First-principles data

compound; symmetry; system; measured; functional; remark; volume [Å³/atom]
trigonal ordered Hf0.5Ti0.5TaNbC3; P3m1; under uniaxial strain of +1.2% in the [0001] direction; -; PET-OMat-S (machine-learned potential); -; 11.4
tetragonal GeGa2Te4; I-4m2; at a pressure of 4 GPa; -; LDA; -; 24.3
tetragonal potassium niobate; P4mm; -; volume 12.98 Å³/atom (diffraction); PBEsol; -; 12.8
monoclinic Cd3HgZn2S6; Cm; -; -; Stillinger-Weber (force field); -; 23.1
CdZn2O3; I-4m2; -; -; MACE-MPA-0 (machine-learned potential); -; 13.8
TaNbV2O10; P4; -; -; SevenNet-0 (machine-learned potential); -; 14.0
trigonal Ga2AlBN4; P3m1; at a pressure of 2 GPa; -; MACE-MPA-0 (machine-learned potential); -; 9.9
CsCl-type ruthenium aluminide; -; -; volume 13.39 Å³/atom (diffraction); PBE; -; 13.5
GaAl7As8; C2/m; -0.75% uniaxial strain along [100]; -; GFN1-xTB (tight binding); doubtful: it relaxed to a cell whose proportions differ from the given one's by over 8%; 17.0
monoclinic Ge2Sc2Se2Te3; Cm; -; -; PBEsol; -; 25.9
monoclinic ordered Ge0.25Si0.75O2; C2/m; under biaxial strain of +2.25% in the (010) plane; -; rigid-ion Morse (force field); -; 8.9
BaMnIrAs2; I-4m2; -; -; vdW-DF-C09; -; 20.6
trigonal ordered AlP0.25As0.5Sb0.25; P3m1; -; -; PBE; -; 24.4
monoclinic Ta5MoC6; C2/m; -; -; LDA; -; 10.7
HfTi3Si4; P21/m; -0.75% uniaxial strain along [100]; -; PBE; -; 15.5
tetragonal AgCuIn4; I422; -; -; WC; -; 20.7
hexagonal ordered Ni2Ge0.5Si0.5; P-6m2; -; -; PBEsol; -; 11.0
hexagonal ScAgO3; P63cm; -; -; TPSS; -; 12.5
NaLiB2O4; I-4; -3.6% uniaxial strain along [110]; -; PBE+D3(BJ); -; 7.9
hexagonal AgLi2CuS2; P-6m2; -; -; PBE; -; 16.8
α-magnesium antimonide; -; -; volume 26.18 Å³/atom (diffraction); r2SCAN+D3(BJ); -; 25.6
pentlandite nonacobalt octasulfide; -; -; volume 14.39 Å³/atom (diffraction); r²SCAN; -; 13.5
orthorhombic MgAg2; Cmcm; -; -; PBEsol; -; 17.2
monoclinic YGa2AlN4; P2/m; -; -; r2SCAN+rVV10; -; 10.5